First-principles data

Q: What does LDA give for a sheet of Mn2AsPS6?
A: The net spin moment is 0.40 Bohr magnetons per atom.

Task: estimate the PBEsol result for TaNb2P3 in #71.
Answer: volume 15.9 Å3/atom

Task: estimate the r2SCAN result for K3TaNb2O9 in #38 (+4.5% equibiaxial strain in (100), other strain components zero).
Answer: ⟨dNN⟩ 2.072 angstrom, smallest first-neighbour distance of potassium 2.770 angstrom and longest K–neighbour distance in the first coordination sphere 3.193 angstrom

Q: What does PBE give for ZrHfO4 in #115 (ε_[110] = +2.4%, uniaxial)?
A: The a-axis lattice constant is 3.638 angstrom, the c-axis lattice parameter is 5.241 angstrom, the density is 7.991 g/cm³, the ⟨dNN⟩ is 2.079 angstrom, the smallest first-neighbour distance of zirconium is 2.084 angstrom and the longest Zr–neighbour distance in the first coordination sphere is 2.084 angstrom.

Task: estimate the PW91 result for L11 PtCu.
Answer: calculated Eg 0.00 eV

Task: estimate the rSCAN result for a sheet of Bi2S3 (+3.6% biaxial strain in its plane).
Answer: energy difference ΔE with respect to the unstrained lattice 20.70 meV/atom and average in-plane stress (tensile positive) 3.146 N/m

Q: What does PBE+D3(BJ) give for hexagonal HgO in P3121?
A: The ΔE relative to Pnma is 1.72 meV/atom.

Task: estimate the PET-OMat-S (machine-learned potential) result for Ge3Si5 in #156 (shear strain of +3.6% between the [1-100] and [11-20] directions).
Answer: energy difference ΔE with respect to the unstrained lattice 4.493 meV/atom and shearing stress 1.893 GPa

Q: What does PET-OMat-S (machine-learned potential) give for Ba3Pb3P4S16 in #12?
A: The volume is 26.0 Å3/atom.

Q: What does MACE-MPA-0 (machine-learned potential) give for Pb3SnO in #221?
A: The polycrystalline longitudinal elastic wave velocity vl is 3.012 km s⁻¹, the polycrystalline transverse sound velocity is 1.341 km s⁻¹ and the Debye temperature from elastic wave velocities is 151.9 K.

Q: What does PBEsol give for BaPb2S3 in P-3m1?
A: The lowest optical-branch frequency at the BZ center (negative for an imaginary mode) is 43.15 1/cm.

Q: What does PBE give for 3C-SiC (under 12 GPa pressure) (remark: doubtful: it includes the strain energy of another functional's geometry)?
A: The enthalpy relative to the P63mc phase (form 1) is 0.880 meV/atom.

Q: What does WC give for W2RhCoAl4 in #166 (under 12 GPa pressure)?
A: The density of electronic states g(E) within roughly 0.2 eV on either side of the Fermi level is 1.149 states/eV per atom, the spin polarisation in the vicinity of the Fermi level is -49.36 % and the maximum local spin moment is 0.906 μB.

Q: What does LDA give for Ga2TeSe in P63mc (-1.5% biaxial strain in the (0001) plane)?
A: The calculated Eg is 0.41 eV.
Measurements on GaTe0.5Se0.5 (alloy, monoclinic, C2/m) find a band gap of 1.8 eV (nanostructure, photoluminescence).

Task: estimate the PET-OMAD-S (machine-learned potential) result for Nb3Ti2Si3 in P63/mcm.
Answer: lowest optical-branch frequency at the BZ center (negative for an imaginary mode) 66.08 1/cm

Task: estimate the WC result for HfV3Si4 in Pmm2.
Answer: density of electronic states g(E) within roughly 0.2 eV on either side of the Fermi level 0.616 states/eV per atom

Task: estimate the MEAM (force field) result for cubic TiC (remark: without LO-TO splitting).
Answer: highest phonon wavenumber at q = 0 (without LO–TO splitting) 695 1/cm

Task: estimate the GFN1-xTB (tight binding) result for GaAl5As6 in #25 (ε_[010] = +2%, uniaxial).
Answer: volume 22.2 Å3/atom

Q: What does GW (G0W0 from PBE) give for ZrOS in #115?
A: The calculated minimum direct band gap is 2.285 eV.

Q: What does r2SCAN give for KCoSn3O8 in #8?
A: The maximum local spin moment is 0.000 μB.

Q: What does PET-OMat-S (machine-learned potential) give for MnCoNi6 in #123?
A: The C44 is 129.4 GPa.

Q: What does PBEsol give for InAlPSb in #156 (ε_biax = +1.5% in the (11-20) plane)?
A: The volume is 27.8 Å3/atom.

Q: What does LDA give for TiMoS3Te in #156 (at the lattice parameters of ZrMoS3Te)?
A: The density of electronic states g(E) within roughly 0.2 eV on either side of the Fermi level is 0.573 states/eV per atom.

Q: What does PET-MAD-S 1.6 (machine-learned potential) give for Nb3Mo3PtAl in #25 (ε_biax = -1.5% in the (100) plane)?
A: The volume is 16.0 Å3/atom.